| Crystal | Space group | System | Theory | Remark | Result | observed |
|---|---|---|---|---|---|---|
| TaPd3 | P21/m | - | HSE06 | doubtful: it includes the strain energy of another functional's geometry | formation enthalpy -0.62 eV atom⁻¹ | TaPd3 (I4/mmm): formation enthalpy = -144.4 kJ/mol (direct synthesis calorimetry at 1473 K) |
| Ba$_3$SiO$_5$ | No. 140 | Li-on-Si substitution, 1 out of 4 | r²SCAN+D3(BJ)-ATM | doubtful: the cell isn't fully relaxed | net spin magnetization integrated over the cell 3 μ_B; largest local spin magnetic moment μ$_{spin}$ 0.457 μ_B | - |
| YAgTeSe | No. 10 | - | PBEsol | - | calculated band gap 0.23 eV | - |
| hexagonal InGaO3 | P63/mmc | Be substituting for Ga, 1 in 6 | PBEsol | - | largest local spin magnetic moment μ$_{spin}$ 0.229 μ_B | - |
| TaCuZn2 | P4mm | - | PBEsol | - | N(E) within ~0.4 eV of E$_F$ 0.406 states/eV per atom | - |
| Ca$_3$YAl$_8$ | No. 156 | Sc-on-Ca substitution (next to 12 Al and 4 Ca), 1 out of 9 | r2SCAN | - | N(E) within ~0.4 eV of E$_F$ 0.501 states/eV per atom | - |
| La$_5$InTe$_4$ | No. 87 | neutral In interstitial, supercell size: 30 atoms, reference: pure elements | rVV10 | doubtful: it includes the strain energy of another functional's geometry | defect formation energy 2.84 eV | - |
| Se | No. 19 | neutral vacancy (site 1 of 4), supercell size: 32 atoms, reference: pure elements | r²SCAN+D3(BJ) | - | defect formation energy 0.18 eV | - |
| Ru$_5$Ni$_2$ | No. 166 | - | r2SCAN | - | N(E) within ~0.2 eV of E$_F$ 1.266 states/eV per atom | - |
| MgYPt2 | - | (110) film, about 7 Å thick | HSE06 | - | work function Φ 3.79 eV | - |
| VAl$_2$Cl$_8$ | No. 15 | - | rVV10 | - | largest local spin magnetic moment μ$_{spin}$ 2.552 μ_B | - |
| WRh$_2$Co (010) | No. 40 | d$_{slab}$ = 9.2 Å | PBEsol | doubtful | net spin moment 0.13 μB per atom | - |
| Sr$_5$SnS$_6$ | No. 12 | - | HSE06 | - | atomic volume 27.2 A^3/atom | - |
| C$_3$N | No. 65 | neutral C-on-N antisite defect, 32 atoms per supercell | r²SCAN+D3(BJ) | doubtful: the moment doesn't fit the electron count, so bands are partly filled on this k-mesh | net spin magnetization integrated over the cell 0.555 μ_B; largest local spin magnetic moment μ$_{spin}$ 0.105 μ_B | - |
| chalcopyrite CdSiAs$_2$ | - | Tl-on-Cd substitution, 1 out of 8 | SevenNet-0 (machine-learned potential) | - | substitutional energy 0.64 eV | - |
| Zr4GaSi | I422 | - | PBEsol | - | formation enthalpy -0.68 eV atom⁻¹ | - |
| MnNi$_3$Ga | No. 15 | - | r2SCAN | doubtful | atomic volume 11.6 A^3/atom | - |
| MgZr$_3$Ti$_2$ | No. 123 | Mn-on-Mg substitution, 1 out of 4 | HSE06 | doubtful: it includes the strain energy of another functional's geometry | substitutional energy 0.49 eV | - |
| Ru$_5$Pt (11$\bar{2}$0) | No. 187 | d$_{slab}$ = 5.4 Å | PBEsol | - | N(E) within ~0.2 eV of E$_F$ 1.445 states/eV per atom | - |
| Sc$_2$CrH$_6$ | No. 225 | Mn-on-Cr substitution, 1 out of 4 | HSE06 | doubtful: it includes the strain energy of another functional's geometry | substitutional energy 0.37 eV | - |
| CsBr2 | I4/mmm | (110) surface, 13.8 Å film | MS2 | - | VBM depth below vacuum 5.79 eV | - |
| YZnPS | - | freestanding sheet | HISS | - | calculated largest spacing between adjacent energy levels near the Fermi level 2.207 eV; calculated energy gap between occupied and unoccupied states 2.207 eV | - |
| CaPS$_3$ | No. 148 | - | RS-DDH | - | calculated largest spacing between adjacent energy levels near the Fermi level 4.381 eV; calculated energy gap between occupied and unoccupied states 4.381 eV | - |
| Ca$_2$MgS$_3$ (001) | No. 71 | d$_{slab}$ = 11.6 Å | LDA | - | VBM depth below vacuum 4.55 eV | - |
| Pt$_4$S$_2$Se$_3$Te$_3$ | - | Br-on-Te substitution (site 1 of 3) in a sheet, 1 out of 6 | r²SCAN+D3(BJ) | doubtful | work function Φ 4.20 eV | - |
| YScCS (11$\bar{2}$0) | No. 186 | d$_{slab}$ = 3.5 Å | r2SCAN | - | E$_{surf}$ 1.21 J/m^2 | - |
| ScNiAl$_2$ | No. 63 | - | PBEsol | - | N(E) within ~0.2 eV of E$_F$ 0.428 states/eV per atom | - |
| Mn$_3$CoSi$_4$ | No. 146 | Ni-on-Co substitution, 1 out of 4 | r2SCAN | - | N(E) within ~0.4 eV of E$_F$ 0.489 states/eV per atom; spin polarisation near the Fermi level -49.26 %; net spin magnetization integrated over the cell 24.18 μ_B; largest local spin magnetic moment μ$_{spin}$ 2.229 μ_B | - |
| ScZrP2 | P4/mmm | (110) surface, 10.5 Å film | r2SCAN | - | E$_{surf}$ 0.80 J/m^2 | - |
| Ga$_6$P$_3$AsSb$_2$ | No. 156 | - | r²SCANh | - | calculated largest spacing between adjacent energy levels near the Fermi level 0.410 eV; calculated energy gap between occupied and unoccupied states 0.410 eV | - |
| Au$_4$Ag$_3$In$_2$ | - | thin film exposing the (001) face, slab thickness of about 8 Å, indexed in the ordered cell, Ag atoms nearest the surface replaced with Cu | SG4 | doubtful | work function Φ 4.14 eV | - |
| YAu$_8$Al$_2$ | No. 12 | La-on-Y substitution, 1 out of 4 | N12 | - | N(E) within ~0.4 eV of E$_F$ 0.309 states/eV per atom | - |